Computed values

We ran r2SCAN on N₄O₃Sc₇ [R3m] and found that its density is 3.91 g/cm³, its energy above competing phases is 274 meV/atom, its cohesive energy is 6.41 eV/atom and its states at Fermi level is 0.39 per eV per atom. When Ag₁₆Al₇Ga₈PrSe₃₂ [P1] is calculated with HSEsol, the volume is 24.4 Å³ per atom. When BrC₂SSc₄ [P6̄m2] is calculated with r2SCAN, the shear modulus is 74 GPa and the Young's modulus is 180 GPa. We ran r2SCAN on Nb7Mo4ReO32 [P1] and found that its electronic permittivity by r2SCAN is 6.25. We ran DD-r²SCANH with spin-orbit coupling on MgZn3Se4 [I-42m] and found that its excess of the least direct gap over the band gap by DD-r2SCANH is 0.00 eV. We ran r2SCAN on Ge₂Mo [P6₂22] and found that its energy of formation is -0.08 eV per atom. When NiPtSi2 [P21/m] is calculated with r2SCAN, the net moment is 0.00 μB per atom. We ran r2SCAN on Ti4VC5 [I4/m] and found that its net moment is 0.00 μB per atom. In the lab, AlO3Sc (Pnma) shows a volume of 9.30 Å³/atom (283 K, diffraction). When AlO₃Sc perovskite is calculated with SCAN, the volume is 9.2 Å³ per atom. When Cl₄K₂Ti [Pbam] is calculated with r²SCAN+U, the shear modulus is 11 GPa and the Young's modulus is 28 GPa. We ran r2SCAN on O₂Sc₂Ta₇ [I4/mmm] and found that its mean surface energy of the equilibrium shape is 1.76 J/m², its share of the equilibrium shape on its main form of face is 43 %, its flatness of the equilibrium shape is 1.66, its elongation of the equilibrium shape is 1, its sphericity of the equilibrium shape is 0.86 and its formation energy of a 5 nm particle is -0.827 eV per atom. We ran r2SCAN on tetragonal HfO₃Sr [I4/mcm] and found that its net moment is 0.00 μB per atom. When the (011̄2) surface plane of BiCaNaO₆W [R3] is calculated with r2SCAN (remark: perhaps lowered by a distortion), the surface energy is 0.71 J/m². When Ba2LuZrHO5 [I4mm] is calculated with r2SCAN, the density is 6.66 g/cm³, the energy above competing phases is 19 meV/atom and the cohesive energy is 6.19 eV/atom. When GeHfSi [Cmcm] is calculated with PBEsol, the bulk modulus is 131 GPa. When SnGeSe2 [Pmc21] is calculated with HSE06, the calculated band gap is 1.13 eV. We ran r²SCAN+rVV10 on the (4 0 1̄) surface plane of C₄RhY₃ [C2/m] (remark: perhaps lowered by a distortion) and found that its surface energy is 1.30 J/m². We ran a search for surface states (r²SCAN+rVV10) on AlSb [F-43m] (face: (1 1 0), atoms: as cut) and found that its calculated part of the gap that surface states fill is 0.82 eV, its calculated reach of filled surface states into the gap is 0.10 eV and its calculated reach of empty surface states into the gap is 0.72 eV. When Cd₂PbS₃ [P3̄m1] is calculated with r2SCAN, the shear modulus is 31 GPa and the Young's modulus is 82 GPa. We ran r2SCAN on CdGeTeO6 [P312] and found that its net moment is 0.00 μB per atom. When AsDyOZn [R3̄m] is calculated with HSE06 (remark: 4f moments left out), the net moment is 0.00 μB per atom. We ran r²SCAN+rVV10 on the (1 1 0) surface plane of half-Heusler CdLiP and found that its ionization potential is 4.44 eV. We ran r²SCAN+rVV10 on the (0001) surface plane of Cu₉K [P3̄] and found that its surface energy is 0.21 J/m². We ran HSE06 on In₃O₇V [R3m] and found that its calculated least direct gap is 4.35 eV and its calculated band gap with spin-orbit coupling is 4.26 eV. We ran r2SCAN on Ge₃Ta₅ [I4/mcm] and found that its volume is 16.5 Å³ per atom. We ran LDA on BaThSbS [P4/nmm] and found that its volume is 30.3 Å³ per atom. When O₉RbTa₃ [C2/m] is calculated with HSE06, the energy of formation is -2.56 eV per atom. When the (1 0 0) surface plane of MgRhSb [Pnma] is calculated with r²SCAN+rVV10, the work function is 3.55 eV. We ran the study of doping limits (r²SCAN+rVV10, against HSE06's band edges) on CaRb₂Se₂ [Ibam] and found that its p-type doping limit above the valence-band top is 0.25 eV, its n-type doping limit below the conduction-band bottom is -0.32 eV and its higher doping limit is 0.25 eV. We ran r2SCAN on Ge₇Ru₁₃Ti₈ [P4/nmm] and found that its shear modulus is 121 GPa and its Young's modulus is 309 GPa. When the (0 0 1) surface plane of Ag₄₇S₂₄Tl [Amm2] (different surface termination) is calculated with r2SCAN, the surface energy is 0.28 J/m². When BInO₃ [P6̄2c] is calculated with r²SCAN, harmonic, the lowest optical phonon at Γ (negative if imaginary) by r2SCAN is -79 cm⁻¹, the highest phonon at Γ without the LO shift by r2SCAN is 1265 cm⁻¹, the lowest phonon among the waves that double the cell (negative if imaginary) by r2SCAN is -18 cm⁻¹, the most imaginary phonon (negative, or 0 if there is none) by r2SCAN is -79 cm⁻¹ and the top of the phonon spectrum by r2SCAN is 1395 cm⁻¹.